Calculated properties

ordered Cs0.5Rb1.5FeO2 (space group Amm2) by PBEsol (remark: doubtful: two programs disagree under PBEsol) => maximum local spin moment 2.955 Bohr magnetons
SnSTe (space group P21/c) by DD-r²SCANH => computed band gap Eg 2.01 eV
LiO (space group C2/m) by PBEsol (remark: without LO-TO splitting) => highest-frequency Γ mode without LO–TO splitting 880 cm-1; vs expt.: LiO (P63/mmc): highest zone-centre phonon 788 cm⁻¹ (powder, Raman)
ordered MgPbS1.5Se0.5 (space group R3m) by HSE06 => computed band gap Eg 1.87 eV
ZnBe4Se2Te3 (space group I-4m2) by HSE06 => computed smallest direct gap 2.435 eV
Nb2Fe (space group P-3m1), on the lattice of Nb2Ru by HSE12s (remark: doubtful: the cell isn't fully relaxed) => magnetic moment per atom 0.63 μ_B/atom
C3Si2Ti (space group P3m1) by PBEsol => elastic stiffness constant C13 92.12 GPa, elastic stiffness constant C33 422.1 GPa, elastic stiffness constant C44 32.38 GPa, polycrystalline Poisson's ratio ν (Hill average) 0.323
C6NbTa4V (space group P3m1) by PET-MAD-S 1.6 (machine-learned potential) => V/N 10.8 Å3/atom
GaGePt (space group F-43m) by LDA => elastic stiffness constant C44 30.76 GPa, polycrystalline Poisson's ratio ν (Hill average) 0.413, polycrystalline longitudinal sound velocity 4.037 km/s, polycrystalline shear wave velocity 1.552 km/s, Debye temperature from elastic constants 203.1 K
ClI2Rb3 (space group Cmcm) by r2SCAN => enthalpy of formation -1.93 eV/atom
ordered Mg0.5Cd0.5SiSb0.5As1.5 (space group P1) by PET-OMAD-S (machine-learned potential) => Voigt–Reuss–Hill shear modulus 24.56 GPa, polycrystalline Young's modulus (Hill) 64.53 GPa, maximum phonon frequency at Γ (simulation cell) 373.0 cm-1, mixing enthalpy with respect to I-4 MgCdSi2As4 and I-4 MgCdSi2Sb4 10.52 meV per atom, polycrystalline Poisson's ratio ν (Hill average) 0.314, polycrystalline longitudinal sound velocity 4.491 km/s
MgLaCuZn (space group F-43m) by LDA => electronic DOS in a window of about ±0.2 eV centered on the Fermi energy 0.518 states/eV per atom, average Fermi velocity 4.323 10⁵ m/s
anatase-type NOTa, (001) in-plane biaxial strain of -4.5%, no out-of-plane cell relaxation by PBEsol (remark: without LO-TO splitting) => highest-frequency Γ mode without LO–TO splitting 877 cm-1; vs expt.: unstrained NOTa (P21/c): highest zone-centre phonon 835 cm⁻¹ (powder, Raman at ambient conditions)
ordered Mg0.75Hg0.25O (space group R-3m) by M06-SX => computed smallest direct gap 3.004 eV
AlCHfNb (space group P63mc) by PBEsol => minimum optical phonon frequency ω_min at the Γ point (imaginary modes negative) 65.15 cm-1, phonon-limited basal-plane resistivity at 300 K 17.63 μΩ·cm, phonon-limited resistivity along the c axis at 300 K 18.22 μΩ·cm, λe-ph 0.199, electron mean free path λ (300 K) 12.62 nm
AgF6LiPb (space group P312) by SevenNet-0 (machine-learned potential) => minimum optical phonon frequency ω_min at the Γ point (imaginary modes negative) 18.58 cm-1